AsSb3Se3Te3 (Pm)
functional: r2SCAN+rVV10
mean distance between the arsenic site and the 6 closest atoms: 2.904 Å

Pd2GaAl2 (P-3m1)
functional: SevenNet-l3i5 (machine-learned potential)
mean atomic volume: 16.6 Å³ per atom

AuSn2Sb (R-3m)
functional: PET-OMAD-S (machine-learned potential)
bulk elastic modulus: 66 GPa

Ca2NiN2 (I4/mmm)
functional: optB88-vdW
net magnetization: 0.00 μB per atom

ordered Sr0.25Ca0.75Ge (Cm), ε = +2% along [100], all other strain components zero
functional: HSE12s
calculated VBM–CBM gap: 0.00 eV

Fr3CsBr4Cl4 (Amm2)
functional: B3PW91
calculated VBM–CBM gap: 3.76 eV

TiWGe2Si2 (C2)
functional: hybrid DFT (HSE06)
DOS near E_F (about ±0.2 eV): 0.194 states/eV per atom

zinc germanium diphosphide (P-4m2), (001) in-plane biaxial strain of +3%
functional: DFT (r2SCAN)
out-of-plane strain normal to (001): -2.578 %

W2B (I4/mcm), -0.75% biaxial strain in the (110) plane
functional: PET-OMAD-S (machine-learned potential)
strain energy E_s: 2.570 meV atom⁻¹
half-trace of the in-plane stress tensor (compression negative): -4.505 GPa

CsCuSe (Cmcm), +2.4% uniaxial strain along [100]
functional: optPBE-vdW
strain energy E_s: 0.963 meV atom⁻¹
uniaxial stress σ (positive in tension): 0.391 GPa

In2S2Te (Cc)
functional: DD-RSH-CAM
calculated VBM–CBM gap: 2.47 eV

Mg3Nb2O8 (R-3m)
functional: hybrid DFT (HSE06)
calculated VBM–CBM gap: 6.08 eV

Na2LaBiSe2S2 (P2/m)
functional: DFT (r2SCAN)
volumetric mass density: 4.857 g cm⁻³
average nearest-neighbor distance ⟨d_NN⟩: 2.922 Å
cell parameter a: 7.259 Å
cell length b: 4.219 Å
lattice constant c: 7.277 Å
conventional-cell β: 109.1 deg

K2CdSnBr6 (R3)
functional: DFT (r2SCAN)
remark: without LO-TO splitting
maximum zone-center phonon frequency (no LO-TO splitting): 159 1/cm

K3Al2GaSb3H3 (Cm)
functional: DFT (PBEsol)
Hill shear modulus: 16.18 GPa
polycrystalline Young's modulus (Hill): 40.57 GPa
maximum phonon frequency at Γ (simulation cell): 1542 1/cm
mixing enthalpy with respect to R3m KAlSbH and R3m KGaSbH: 1.463 meV atom⁻¹
isotropic Poisson ratio (VRH): 0.254
longitudinal wave velocity of the polycrystalline aggregate: 3.839 km s⁻¹

thallium lead triiodide (R-3)
functional: HISS
calculated VBM–CBM gap: 3.21 eV
measured: TlPbI3 (Cmcm): band gap = 2.25 eV (single crystal)

PNO (I212121), +0.8% uniaxial strain along [100]
functional: DFT (r2SCAN)
maximum distance from P to its first-shell neighbors: 1.597 Å
mean ε_trans: -0.025 %

Ba2CuAl7 (P-4m2)
functional: hybrid DFT (HSE06)
mean atomic volume: 22.9 Å³ per atom

MgGeAsP (I212121)
functional: r2SCAN-L
directional harmonic mean hole mass ⟨1/m_h*⟩⁻¹: 0.264 m_0
mixing enthalpy with respect to I-42d MgGeP2 and I-42d MgGeAs2: 4.481 meV atom⁻¹

Ti3W (Cmcm)
functional: DFT (PBEsol)
remark: doubtful
dimensionless electron–phonon coupling λ_el-ph: 1.619
electron MFP at 300 K: 1.095 nm

Co2Ni3Ag (P4/mmm)
functional: DFT (r2SCAN)
softest optical mode frequency at q = 0 (negative if unstable): 85.08 1/cm

ScInZnSe3 (Cmcm), (010) in-plane biaxial strain of +2%
functional: OFR2
strain energy E_s: 5.081 meV atom⁻¹
half-trace of the in-plane stress tensor (compression negative): 1.659 GPa

VIr2Zn (P4/mmm)
functional: r2SCAN+D3(BJ)
DOS near E_F (about ±0.2 eV): 0.713 states/eV per atom
avg. Fermi velocity v_F: 5.122 10⁵ m/s

Mg2ZnO3 (Immm)
functional: MS-PBEl
heat of formation: -1.80 eV per atom